Zr2Cd3 [I4/mmm] by r2SCAN -> rigidity modulus 44 GPa, modulus of elasticity in tension 114 GPa
Ti11OsB24 [R-3m] by r2SCAN -> rigidity modulus 245 GPa, modulus of elasticity in tension 562 GPa
hexagonal Pt2Si by r2SCAN -> rigidity modulus 32 GPa, modulus of elasticity in tension 92 GPa
YCu6In6 [Immm] by r2SCAN -> rigidity modulus 54 GPa, modulus of elasticity in tension 138 GPa
monoclinic Gd2WO6 by r2SCAN -> rigidity modulus 54 GPa, modulus of elasticity in tension 143 GPa
AlB2-type TaB2 by PBEsol -> rigidity modulus 211 GPa, modulus of elasticity in tension 520 GPa; vs measured: shear modulus = 228 GPa (powder), Young's modulus = 551 GPa
CaBPO5 [P3_121] by r2SCAN -> rigidity modulus 60 GPa, modulus of elasticity in tension 151 GPa
HfHS [R-3m] by r2SCAN+rVV10 -> rigidity modulus 34 GPa, modulus of elasticity in tension 85 GPa
Sr4Ca3HgCo4(PO4)8 [P1] by r2SCAN+U -> rigidity modulus 38 GPa, modulus of elasticity in tension 98 GPa
Zr4Co2Cd2In3 [P2/m] by r2SCAN -> rigidity modulus 50 GPa, modulus of elasticity in tension 127 GPa
Ta24W7Co [Fmmm] by r2SCAN -> rigidity modulus 73 GPa, modulus of elasticity in tension 198 GPa
C2N2 [Pbca] by r2SCAN+rVV10 -> rigidity modulus 4 GPa, modulus of elasticity in tension 11 GPa
CsNdTe2 [R-3m] by r2SCAN+rVV10 -> rigidity modulus 17 GPa, modulus of elasticity in tension 43 GPa
AlZr6N4 [P63/mmc] by r2SCAN -> rigidity modulus 118 GPa, modulus of elasticity in tension 291 GPa
Ca3Pd2 [R-3] by PBEsol -> rigidity modulus 20 GPa, modulus of elasticity in tension 52 GPa
MoCrAl2B2 [Amm2] by r2SCAN -> rigidity modulus 153 GPa, modulus of elasticity in tension 370 GPa
Fe3Pt4Ag [P4/mmm] by r2SCAN -> rigidity modulus 68 GPa, modulus of elasticity in tension 184 GPa
Y3Fe2Ga3O12 garnet by r2SCAN -> rigidity modulus 85 GPa, modulus of elasticity in tension 218 GPa
MoGeAs [C2/m] by r2SCAN -> rigidity modulus 103 GPa
Sc5SiTe5 [Cm] by r2SCAN -> rigidity modulus 37 GPa, modulus of elasticity in tension 90 GPa
NaLa16Cu15Sb32 [I-42m] by r2SCAN -> rigidity modulus 29 GPa, modulus of elasticity in tension 77 GPa
BaMg4Ge2 [P4_2/mnm] by r2SCAN -> rigidity modulus 31 GPa, modulus of elasticity in tension 76 GPa
Sc2Ni2Sn [P4/mbm] by PBEsol -> rigidity modulus 45 GPa, modulus of elasticity in tension 119 GPa
Ca5Ga2As6 [Pbam] by r2SCAN -> rigidity modulus 37 GPa, modulus of elasticity in tension 91 GPa
Pt31IrS32 [Immm] by r2SCAN -> rigidity modulus 36 GPa, modulus of elasticity in tension 99 GPa
La6Ir3Ag [P2_1/m] by r2SCAN -> rigidity modulus 15 GPa, modulus of elasticity in tension 40 GPa
Sr2InAl3 [Cm] by r2SCAN -> rigidity modulus 33 GPa, modulus of elasticity in tension 80 GPa
CaTiO3 [R-3] by r2SCAN+U -> rigidity modulus 67 GPa, modulus of elasticity in tension 174 GPa; vs measured: CaTiO3 (Pnma): shear modulus = 106 GPa (ultrasonic interferometry)
SrGa2As2 [P6_3/mmc] by r2SCAN -> rigidity modulus 43 GPa, modulus of elasticity in tension 103 GPa
Ca3Fe3N5 [P-1] by r2SCAN -> rigidity modulus 51 GPa, modulus of elasticity in tension 132 GPa
Hg24Cd7MoSe32 [Cm] by r2SCAN+rVV10 -> rigidity modulus 11 GPa, modulus of elasticity in tension 29 GPa
Gd2OSeF2 [P6_3/m] by r2SCAN -> rigidity modulus 51 GPa, modulus of elasticity in tension 129 GPa